First-principles data

compound & space group & system & functional & remark & result & experiment \\
\hline
hexagonal boron nitride & - & -1% biaxial strain parallel to (0001) & non-SCC DFTB+LJ (tight binding) & - & mean electron mass 0.55 electron masses & - \\
Mg₂Zn₃O₅ & R3̄m & - & DFT (PBE) & - & lattice constant a 3.043 Å; lattice constant c 37.26 Å; density 5.415 g/cm³; mean distance to the nearest neighbour 2.143 Å; shortest distance from O to its first shell of neighbours 2.121 Å; longest distance from O to its first shell of neighbours 2.172 Å & - \\
Ba₃ZrNb₂O₉ & P3̄m1 & - & DFT (PBEsol) & - & elastic constant C33 282.5 GPa; elastic constant C44 108.8 GPa & - \\
Sr₇CaTi₈O₂₄ & Pm3̄m & +0.5% biaxial strain parallel to (111) & DFT (PBE) & - & volume 12.3 Å³ per atom & - \\
cubic perovskite strontium hafnium sulfide & - & - & LAK & - & bulk modulus 82 GPa & - \\
SnWO₅ & I4mm & - & DFT (PBEsol) & - & volume 18.7 Å³ per atom & - \\
ScGaO₃ & R3c & at p = 10 GPa & DFT (PBEsol) & - & computed smallest direct gap 4.275 eV & - \\
GeSi₃C₃Sn & R3m & +0.5% [11̄00] uniaxial strain & DFT (PBEsol) & - & volume 13.9 Å³ per atom & - \\
InGaAsSb & Pmm2 & -2.4% biaxial strain parallel to (001) & DFT (PBE) & - & lowest optical phonon at the zone centre (negative if imaginary) 46.09 cm⁻¹ & - \\
HfTaTi₂O₈ & Cmmm & - & DFT (PBEsol) & - & net moment 0.08 μB per atom & - \\
BiTeCl (bismuth tellurochloride) & P6₃mc & +2% biaxial strain parallel to (0001) & HSE06@PBE & - & computed band gap 1.50 eV & BiTeCl (P63mc): band gap 0.77 eV (an absorption edge that doping may raise slightly, at 5 K, by infrared transmission, on thin flakes) \\
RuNiSi₄ & P4/mmm & - & MACE-MPA-0 (machine-learned potential) & doubtful: it relaxed to a cell whose proportions differ from the given one's by over 8% & volume 14.4 Å³ per atom & - \\
anatase-type zirconia & I4₁/amd & - & DFT (PBEsol) & - & energy relative to the fluorite structure 6.32 meV/atom & - \\
chalcopyrite silver aluminum sulfide & I4̄2d & - & PBE0 & - & computed band gap 3.54 eV & band gap 3.13 eV (chalcopyrite) \\
Ga₃AlPAs₃ & Pm & - & DFT (PBEsol) & - & density 4.626 g/cm³; mean distance to the nearest neighbour 2.408 Å; lattice constant a 5.607 Å; lattice constant b 3.967 Å; lattice constant c 7.938 Å; β of the conventional cell 90.03 ° & - \\
InAlP₂ & R3m & +1% biaxial strain parallel to (0001) & PET-OMat-S (machine-learned potential) & - & energy relative to the unstrained cell 2.203 meV/atom; mean in-plane stress, positive in tension 1.462 GPa & - \\
α-lithium oxide & - & +1% biaxial strain parallel to (111) & rigid-ion Morse (force field) & - & energy relative to the unstrained cell 1.178 meV/atom; mean in-plane stress, positive in tension 2.262 GPa & - \\
Ge₇Si & P3m1 & - & HSEsol & - & computed band gap 0.63 eV & - \\
novgorodovaite (CaCH₂O₃Cl) & - & +1% biaxial strain parallel to (001) & DFT (r2SCAN) & - & lattice constant a 9.904 Å; lattice constant b 7.401 Å; lattice constant c 6.959 Å; density 2.400 g/cm³; mean distance to the nearest neighbour 1.419 Å; shortest distance from C to its first shell of neighbours 1.262 Å & CaCH2O3Cl (C2/m): b = 7.38 Å (single crystal, 297 K, single-crystal X-ray diffraction, on the paper's own axes) \\
ZnSiO3 & Ibam & -1.5% biaxial strain in the (001) plane & DFT (PBEsol) & - & volume 13.7 Å³ per atom & unstrained ZnSiO3 (C2/c): volume 11.05 Å³/atom (diffraction) \\
BaMnSb₂ & I4/mmm & - & SevenNet-l3i5 (machine-learned potential) & - & volume 31.0 Å³ per atom & volume 31.22 Å³/atom (diffraction) \\
Li₂IrO₃ (lithium iridate) & C2/m & - & SevenNet-0 (machine-learned potential) & - & volume 13.2 Å³ per atom & - \\
rhodochrosite (manganese carbonate) & R3̄c & -0.5% biaxial strain parallel to (101̄0) & DFT (r2SCAN) & - & lattice constant c 15.44 Å; density 3.760 g/cm³; mean distance to the nearest neighbour 1.468 Å; shortest distance from C to its first shell of neighbours 1.291 Å; longest distance from C to its first shell of neighbours 1.291 Å; strain normal to the (10-10) plane 0.427 % & unstrained MnCO3 (hexagonal, R-3c): density 3.7 g/cm³ (298 K); unstrained MnCO3 (rhodochrosite, R-3c): a = 4.777, c = 15.66 Å (synthetic) \\
GeMo₂SnTe₆ & R3 & - & PBE+D2 & - & density of states within about 0.2 eV of the Fermi level 0.434 states/eV per atom; spin polarisation near the Fermi level 73.28 %; largest spin moment on one atom 1.777 μB & - \\
Zr₂GeO₃ & P6̄m2 & - & DFT (PBEsol) & - & density 6.356 g/cm³; mean distance to the nearest neighbour 2.278 Å; lattice constant a 3.070 Å; lattice constant c 9.703 Å; mean distance from the Zr site to its 6 nearest neighbours 2.232 Å & - \\
Sr₂CuTlO₅ & P4/mmm & using the Ba₂CuTlO₅ cell parameters & AM05+U & doubtful & density of states within about 0.2 eV of the Fermi level 0.474 states/eV per atom & - \\
ZrTi₂N₃ & P3̄m1 & +1.5% [0001] uniaxial strain & DFT (PBE) & - & volume 10.5 Å³ per atom & - \\
WHfV₂O₈ & Cmmm & nonmagnetic calculation & DFT (LDA) & - & volume 10.5 Å³ per atom & - \\
In₃Sc₅N₈ & P3m1 & - & PET-OMAD-S+D3(BJ) (machine-learned potential) & - & shear modulus (Hill average) 65.67 GPa; Young's modulus (Hill average) 173.4 GPa; elastic constant C11 229.2 GPa; elastic constant C12 160.9 GPa; elastic constant C13 95.46 GPa; elastic constant C33 284.8 GPa & - \\
BaLiAgGeSe₄ & I4̄ & +1% [001] uniaxial strain & DFT (PBEsol) & - & lattice constant a 6.982 Å; lattice constant c 8.355 Å; density 5.223 g/cm³; mean distance to the nearest neighbour 2.548 Å; shortest distance from Se to its first shell of neighbours 2.365 Å; longest distance from Se to its first shell of neighbours 2.663 Å & - \\
cubic CaTiO3 & Pm-3m & at 6 GPa & DFT (LDA) & - & computed band gap 1.86 eV & CaTiO3 (perovskite, Pnma) at ambient pressure: band gap 3.5 eV (approximate) \\
SnNb₂S₆ & - & 2D slab & SCAN & - & work function 5.72 eV & - \\